cubic SrTiO3 in Pm-3m; rigid-ion Morse (force field); bulk modulus K 169 GPa; vs observed: bulk modulus 173.3 GPa (cubic perovskite)
orthorhombic Ga$_3$Al$_2$Sb$_5$ (100) surface in Imm2, 8.7 Å thin film; HSE06+D3(BJ); ionization potential 5.06 eV
alpha-tungsten (110) surface, 9.0 Å thin film; DFT-PBE; work function φ 4.85 eV; vs observed: work function 5.22 eV (bcc, (110) face)
monoclinic HfZrS$_4$ in C2/m; HSE06@PBE; computed E$_{gap}$ 1.65 eV
InGaBAs3 in P3m1, (11-20) surface, 3.9 Å film; PET-OMAD-S (machine-learned potential); surface energy σ 0.33 J/m^2
B2 MgAg in Pm-3m; DFT (LDA); density of states N(E) averaged over approximately E$_F$ ± 0.4 eV 0.277 states/eV per atom
monoclinic In$_4$Ga$_4$As$_6$SbP in Pm; SevenNet-l3i5 (machine-learned potential); formation enthalpy -0.24 eV per atom
β-gallium telluride, atomically thin sheet, 2L; r2SCAN+D3(BJ); electron affinity (EA) 4.03 eV
rhombohedral MgZnSiGeO$_6$ in R3; DFT-HSE06 (remark: doubtful: it includes the strain energy of another functional's geometry); alloy formation enthalpy from the R3 parent compounds MgZnGe$_2$O$_6$ and MgZnSi$_2$O$_6$ 7.127 meV per atom
tetragonal bismuth oxysulfide in I4/mmm; DFT-PBEsol; volume 17.4 A^3/atom
monoclinic Ti$_2$SiGe$_3$ in C2; MACE-MPA-0 (machine-learned potential); volume 15.5 A^3/atom
trigonal NiAgIn (11$\bar{2}$0) surface in P3m1, 4.4 Å thin film; DFT-r2SCAN; mean nearest-neighbour distance 2.609 Å; height difference between the highest and lowest nuclei in the film 2.693 Å; minimum nearest-neighbour distance 2.521 Å